Computed values

r²SCAN+rVV10 gives Ca3C16IBr (R3m) a volume of 14 Å³ per atom.
DFT (r2SCAN) gives monoclinic Li2As7Te12 (Cm) a volume of 28 Å³ per atom.
DFT (r2SCAN) gives monoclinic TiO2 (titanium dioxide) (C2/m) a volume of 12 Å³ per atom. When TiO2 (P42/mnm) is measured, the volume is 10.38 Å³/atom (diffraction).
DFT (r2SCAN) gives hexagonal LiAu14Zn10In3 (P6_3/mmc) a volume of 17 Å³ per atom.
r²SCAN+rVV10 gives monoclinic NaCa3AlAs2Se2 (C2/c) a volume of 24 Å³ per atom.
r²SCAN+U predicts that monoclinic CaVSi2O6 (C2/c) has a volume of 11 Å³ per atom.
DFT (r2SCAN) gives monoclinic Ca2HgO2(O2) (C2/m) a volume of 15 Å³ per atom.
DFT (r2SCAN) predicts that tetragonal Ni9SiTe2 (P-4m2) has a volume of 14 Å³ per atom.
DFT (r2SCAN) predicts that cubic Ba2CaH6 (Fm-3m) has a volume of 17 Å³ per atom.
DFT (r2SCAN) gives trigonal Co2Ni2Cu5C (P3m1) a volume of 11 Å³ per atom.
DFT (r2SCAN) predicts that tetragonal BaTi3N4 (P4/nmm) has a volume of 13 Å³ per atom.
r²SCAN+U gives orthorhombic Y2Cu2O5 (Pna2_1) a volume of 13 Å³ per atom. When it is measured, the volume is 13.07 Å³/atom (diffraction).